First-principles data

| formula | space group | system | experiment | method | volume [Å³/atom] |
|---|---|---|---|---|---|
| NiB4 | R-3m, no. 166 | - | - | PET-OMat-S (machine-learned potential) | 7.3 |
| C2N2Te2 | P212121, no. 19 | pressure: 2 GPa | - | rev-vdW-DF2 | 20.8 |
| hexagonal NbB2 | - | - | - | mBEEF | 9.1 |
| AlAgTe2 | Amm2, no. 38 | - | AlAgTe2 (I-42d): volume = 29.31 Å³/atom (diffraction) | r²SCAN | 31.2 |
| ZnAg2GeSe4 | Pmn21, no. 31 | - | - | PET-OMAD-S (machine-learned potential) | 24.2 |
| GaPt2PdSc4 | R-3m, no. 166 | - | - | r2SCAN+SOC | 18.0 |
| BiFe2CaO6 | R3, no. 146 | AFM, alternating (0001) planes | - | r²SCAN | 11.5 |
| MnP-type ZrTe | - | pressure: 1 GPa | ZrTe (Pnma) at ambient pressure: volume = 24.20 Å³/atom (293 K, diffraction) | MS-PBEl | 24.1 |